Simulation summary

According to rev-vdW-DF2, (NS2)8(AsF6)7(PF6) (space group C2/m) has a heat of formation of -1.5 eV atom⁻¹. At the r²SCAN level, Sn$_{3}$Zn$_{2}$O$_{8}$ (space group C2/m) shows a heat of formation of -1.7 eV atom⁻¹. At the r²SCAN level, MnPrSi (space group P4/nmm) shows a heat of formation of -0.6 eV atom⁻¹. According to r²SCAN, OsNiLa$_{2}$O$_{6}$ (space group R$\bar{3}$) has a heat of formation of -2.4 eV atom⁻¹. At the r²SCAN level, Al$_{2}$Pd$_{5}$Np (space group I4/mmm) shows a heat of formation of -0.9 eV atom⁻¹. At the r2SCAN+rVV10 level, Sn$_{4}$Mg$_{4}$Ca$_{3}$ (space group Immm) shows a heat of formation of -0.6 eV atom⁻¹. According to r²SCAN, Al$_{3}$Fe$_{3}$Mn$_{2}$ (space group Cm) has a heat of formation of -0.2 eV atom⁻¹. According to r²SCAN, MgAgF$_{3}$ (space group Pnma) has a heat of formation of -2.8 eV atom⁻¹. According to r2SCAN+rVV10, Sr2PtGe (space group P21/m) has a heat of formation of -0.8 eV atom⁻¹. At the r²SCAN level, CuNi$_{4}$Tb (space group P$\bar{6}$m2) shows a heat of formation of -0.3 eV atom⁻¹. According to r²SCAN, SnZnCu$_{2}$S$_{4}$ (space group I$\bar{4}$) has a heat of formation of -0.6 eV atom⁻¹. In experiments on SnZnCu2S4 (I-4), the formation enthalpy is -0.606 eV per atom (at 298 K, by reaction calorimetry from simple sulphides). According to r²SCAN, ZnLiBO$_{3}$ (space group Cc) has a heat of formation of -2.2 eV atom⁻¹. According to r2SCAN+rVV10, defect chalcopyrite Ga$_{2}$ZnS$_{4}$ has a heat of formation of -0.9 eV atom⁻¹. At the r²SCAN level, Au$_{7}$Cu (space group Fm$\bar{3}$m) shows a heat of formation of 0.0 eV atom⁻¹. According to r²SCAN, CrP$_{4}$ (space group C2/c) has a heat of formation of -0.3 eV atom⁻¹. According to r²SCAN, VCu$_{3}$O$_{6}$ (space group Cmc2$_{1}$) has a heat of formation of -1.3 eV atom⁻¹. At the r²SCAN level, LaCu3Cr4O12 (space group Im-3) shows a heat of formation of -2.0 eV atom⁻¹. At the r²SCAN level, Zr$_{2}$Hf$_{3}$Sc (space group P$\bar{6}$2m) shows a heat of formation of 0.0 eV atom⁻¹. According to r²SCAN, Cu$_{3}$Nb$_{2}$Sb$_{4}$ (space group P6$_{3}$/mmc) has a heat of formation of 0.0 eV atom⁻¹. At the r2SCAN+rVV10 level, Zr5Al3 (space group P63/mcm) shows a heat of formation of -0.4 eV atom⁻¹. Experimentally, Zr5Al3 (I4/mcm) has a formation enthalpy of -384 kJ/mol, or -0.4975 eV/atom (Knudsen effusion). At the r²SCAN level, ZnMg$_{2}$BN$_{3}$ (space group P6$_{3}$/mmc) shows a heat of formation of -0.9 eV atom⁻¹. According to r²SCAN, InSc$_{3}$S$_{6}$ (space group C2/c) has a heat of formation of -1.8 eV atom⁻¹. According to r²SCAN, Ti$_{15}$SiN$_{16}$ (space group Im$\bar{3}$m) has a heat of formation of -1.8 eV atom⁻¹. According to r²SCAN, Cu$_{2}$Ni$_{3}$La (space group P6/mmm) has a heat of formation of -0.2 eV atom⁻¹. When Cu2Ni3La (P6/mmm) is measured, the formation enthalpy is -128.3 kJ/mol (298 K).